Simulation summary

When Cu2 Nb1 Ti1 in P4mm is calculated with optB88-vdW (remark: doubtful: it includes the strain energy of another functional's geometry), the energy of formation is -0.01 eV/atom. When GaAl3AsSb3 in Cm is calculated with PET-MAD-S 1.6 (machine-learned potential), the elastic Debye temperature is 285.1 K. When InCu7O4 in C2/m is calculated with PBEsol, the energy of formation is -0.40 eV/atom. We ran PBE on a free-standing 2D crystal of S2 Ta1 and found that its lowest optical phonon at the zone centre (negative if imaginary) is 214.0 cm⁻¹. We ran B3LYP on ordered Hg$_{0.5}$Cd$_{0.5}$Se$_{0.25}$S$_{0.25}$Te$_{0.5}$ in Pmm2 (+1% isotropic strain within the (001) plane) and found that its calculated smallest direct gap is 0.975 eV. When cubic NbC is calculated with SevenNet-l3i5 (machine-learned potential), the volume is 11.4 Å³/atom. In the lab, it shows a volume of 11.16 Å³/atom (diffraction). When alpha-BeO (+0.8% isotropic strain within the (10$\bar{1}$0) plane) is calculated with MACE-MPA-0 (machine-learned potential), the volume is 7.2 Å³/atom. In the lab, unstrained BeO (P63mc) shows a volume of 6.90 Å³/atom (diffraction). When WTaS4 in P-3m1 is calculated with PW91 (remark: doubtful), the density of states within about 0.4 eV of the Fermi level is 0.327 states/eV per atom. We ran LDA on Cd1 Pb1 Te2 in P3m1 (at 2 GPa) and found that its mean electron mass is 0.27 m_e. When C1 Ti1 in P6$_{3}$/mmc is calculated with LDA, the volume is 11.5 Å³/atom. Measurements on C1 Ti1 (Fm-3m) find a volume of 10.13 Å³/atom (diffraction). When ordered Mg$_{0.75}$Zn$_{0.25}$O in C2/m (-1.2% isotropic strain within the (001) plane) is calculated with rigid-ion Morse (force field), the volume is 9.3 Å³/atom. When ordered InSe$_{0.5}$S$_{0.5}$ in P$\bar{6}$m2 (+3% isotropic strain within the (0001) plane) is calculated with PBE+D3(BJ), the lattice constant a is 4.064 Å, the lattice constant c is 16.04 Å, the density is 4.932 g/cm³, the mean distance to the nearest neighbour is 2.619 Å, the shortest distance from In to its first shell of neighbours is 2.577 Å and the longest distance from In to its first shell of neighbours is 2.799 Å. When Pb1 S2 Zn1 in P3m1 is calculated with PBEsol, the mean electron mass is 0.41 m_e. We ran LDA on a 2D slab of SnZrP2Cl2 (in the unit cell of ZrTiP2Cl2) and found that its density of states within about 0.2 eV of the Fermi level is 0.349 states/eV per atom. We ran PET-MAD-S 1.6 (machine-learned potential) on Sn3P4 in P63/m and found that its volume is 29.7 Å³/atom. When Ca5 Cu4 Ni1 in P2$_{1}$/m is calculated with PBE, the energy of formation is -0.15 eV/atom.